Computed values

Yb$_4$Se$_3$S (space group Pm$\bar{3}$m)
functional: PET-OMat-S (machine-learned potential)
formation energy: -1.7 eV/atom

Ga$_2$SeS (space group R3m), sheet, 1 ML
functional: r2SCAN+D3(BJ)
remark: doubtful: it includes the strain energy of another functional's geometry
formation energy: -0.7 eV/atom

Pd$_2$Si (space group P$\bar{6}$2m)
functional: DFT (PBEsol)
remark: doubtful: it includes the strain energy of another functional's geometry
formation energy: -0.7 eV/atom
lab value: formation enthalpy -240 kJ/mol (298 K)

MnPSe$_3$ (space group C2/m)
functional: DFT-LDA
remark: doubtful: it includes the strain energy of another functional's geometry
formation energy: -0.2 eV/atom

InGa$_2$P$_3$ (space group Imm2)
functional: MACE-MPA-0 (machine-learned potential)
formation energy: -0.3 eV/atom

NaAgClBr (space group R3m)
functional: DFT-LDA
remark: doubtful: it includes the strain energy of another functional's geometry
formation energy: -1.2 eV/atom

tetragonal ZrAl$_3$
functional: r2SCAN+D3(BJ)
formation energy: -0.5 eV/atom
lab value: formation enthalpy -206.4 kJ/mol (D023 tetragonal (tI16), 298 K, solution calorimetry in liquid Al)

HfZrSiGeO$_8$ (space group I$\bar{4}$)
functional: DFT (PBE)
remark: doubtful: it includes the strain energy of another functional's geometry
formation energy: -2.8 eV/atom

ScAlGa$_6$O$_{12}$ (space group P1)
functional: DFT (r2SCAN)
formation energy: -2.4 eV/atom

NiCu2Al (space group R-3m)
functional: DFT (PBEsol)
formation energy: 0.0 eV/atom

SrAlSnH (space group P3m1)
functional: SCAN
remark: doubtful: it includes the strain energy of another functional's geometry
formation energy: -0.5 eV/atom

FeTeO$_4$F (space group C2/c)
functional: DFT (r2SCAN)
remark: not the ground state
formation energy: -1.3 eV/atom

Na$_2$Ag$_3$Cl$_5$ (space group C2/m)
functional: PBE+D3
remark: doubtful: it includes the strain energy of another functional's geometry
formation energy: -1.2 eV/atom

PbSi2 (space group P-6m2)
functional: DFT (PBE)
formation energy: 0.4 eV/atom

TaS$_2$ (space group R$\bar{3}$m), sheet, 1 ML
functional: RPBE
remark: doubtful: it includes the strain energy of another functional's geometry
formation energy: -1.0 eV/atom

Ni2GeSi (space group Pmc21)
functional: DFT-LDA
formation energy: -0.5 eV/atom